DFT results

monoclinic NiPdFe2B2 (#8), +6.75% shear strain between [100] and [010]; PET-OMat-S (machine-learned potential); strain-induced change in total energy: 9.405 meV atom⁻¹; τ: 4.582 GPa
rock-salt potassium bromide, at 4 GPa; PBE+D3(BJ); electron effective mass m*: 0.35 m_e; vs observed: KBr (Fm-3m) at ambient pressure: electron mass = 0.7 m_e (polaron, cyclotron resonance)
zinc-blende indium(III) arsenide (#216), +2% uniaxial strain along [111], other dimensions held; PET-MAD-S 1.6+D3(BJ) (machine-learned potential); lowest ω_opt(Γ) (< 0 if imaginary): 203.6 cm⁻¹
rhombohedral InSc2YN4 (#166), +2% biaxial strain in the (10-10) plane; DFT-PBEsol (remark: doubtful); electron effective mass m*: 0.37 m_e
Mn3GeO4 (Cm), +2% uniaxial strain along [010], other dimensions held; rev-vdW-DF2; net magnetization: 1.69 μB/atom
cubic TiSnBa2O6 (#225); DFT-PBEsol; theoretical energy band gap: 2.50 eV
CsVI3 (P63/mmc), spins ferromagnetic; HSE03; theoretical energy band gap: 3.07 eV
indium monoselenide (InSe), freestanding sheet, -1.5% biaxial strain in its plane; DFT-PBE; harmonic average of the effective mass of holes over crystal directions: 3.631 m_e; strain-induced change in total energy: 4.094 meV atom⁻¹; mean in-plane 2D stress (positive = tensile): -1.034 N/m
NaFeO2 (P41212); HSEsol; theoretical energy band gap: 4.46 eV
GdGa3B3 (R3m); DFT (r2SCAN) (remark: doubtful: it includes the strain energy of another functional's geometry); E_f: 0.14 eV per atom
rhombohedral ordered ScGa0.5Al0.5O3 (#146); DFT-PBE (remark: doubtful); harmonic average of the effective mass of holes over crystal directions: 2.029 m_e
trigonal ZnMnOTe (#156); DFT-PBE; theoretical energy band gap: 0.00 eV
Ti2PtPdSi2 (Pmn21), +2% biaxial strain in the (100) plane; DFT (r2SCAN); strain-induced change in total energy: 10.15 meV atom⁻¹; mean in-plane stress (negative in compression): 5.519 GPa
monoclinic ordered Zr0.25Ti0.75O2 (#3), +0.8% uniaxial strain along [001]; DFT-PBEsol; harmonic average of the effective mass of holes over crystal directions: 2.191 m_e; strain-induced change in total energy: 0.494 meV atom⁻¹; applied uniaxial stress (σ > 0 for tension): 1.914 GPa
wurtzite copper iodide, -0.8% uniaxial strain along [0001]; B3LYP; theoretical direct gap E_g,dir: 2.661 eV; vs observed: unstrained CuI (F-43m): band gap = 3.12 eV
tetragonal sodium octafluoroprotactinate(V) (Na3PaF8) (#139), +2.4% uniaxial strain along [001], other dimensions held; DFT (r2SCAN); theoretical energy band gap: 4.88 eV
rhombohedral ordered Ge1.5Si1.5N4 (#146), -4.5% biaxial strain in the (0001) plane; GLLB-SC; electron effective mass m*: 0.36 m_e
monoclinic As3Sb (#6); PBE+D3(BJ); lowest ω_opt(Γ) (< 0 if imaginary): 62.74 cm⁻¹
rhombohedral ordered Mg0.5Hg0.5Se (#160), +1.6% biaxial strain in the (0001) plane, other dimensions held; HSE06@PBE; theoretical direct gap E_g,dir: 0.873 eV
trigonal ordered InP0.5Sb0.5 (#156); DFT-PBE; a-axis lattice constant: 4.438 Å; lattice constant c: 7.331 Å; mass density: 5.077 g/cm³; mean nearest-neighbour distance: 2.661 Å
perovskite YGaO3 (Pnma); DFT (r2SCAN); harmonic average of the effective mass of holes over crystal directions: 1.214 m_e
orthorhombic SnSr2S4 (#40), -2% uniaxial strain along [100]; DFT-PBEsol; electron effective mass m*: 0.41 m_e
In5GaAs5Sb (P3m1); DFT-PBE; V/N: 30.0 Å³ per atom
hexagonal ordered W0.5Mo0.5SSe (#187), +1% uniaxial strain along [1-100]; DFT (LDA); electron effective mass m*: 0.60 m_e
Mn2BiCl (P3m1); AM05; theoretical energy band gap: 0.16 eV
tetragonal NbHfCN (#123), +1.5% biaxial strain in the (001) plane; SevenNet-0 (machine-learned potential); strain-induced change in total energy: 10.15 meV atom⁻¹; mean in-plane stress (negative in compression): 9.009 GPa
ZnSc2SiO6 (I4/m); PW91 (remark: doubtful: it includes the strain energy of another functional's geometry); E_f: -2.56 eV per atom
trigonal Ni3Pt2Ge2Si3 (#156); DFT (r2SCAN); V/N: 15.2 Å³ per atom
tetragonal ordered In0.5Al0.5Sb (#122), +1% biaxial strain in the (001) plane; PET-MAD-S 1.6+D3(BJ) (machine-learned potential); lowest ω_opt(Γ) (< 0 if imaginary): 46.15 cm⁻¹
In2STe2 (R3m); DFT (LDA); N(E_F): 0.369 states/eV per atom
monoclinic WTiBi2O8 (#5), +2.4% uniaxial strain along [010]; DFT-PBE; a-axis lattice constant: 7.147 Å; lattice constant b: 11.73 Å; lattice constant c: 5.051 Å; mass density: 7.957 g/cm³; mean nearest-neighbour distance: 1.943 Å; minimum first-shell distance around W: 1.833 Å
rhombohedral cadmium tin arsenide (CdSnAs2) (#166); DFT (LDA); longitudinal sound velocity v_l (polycrystalline): 4.050 km s⁻¹; polycrystalline shear wave velocity: 2.092 km s⁻¹; Debye temperature derived from elastic moduli: 249.5 K; vs observed: CdSnAs2 (I-42d): transverse speed of sound = 2.06 km/s; CdSnAs2 (chalcopyrite, I-42d): Debye temperature = 228 K (ceramic, calorimetric, heat capacity)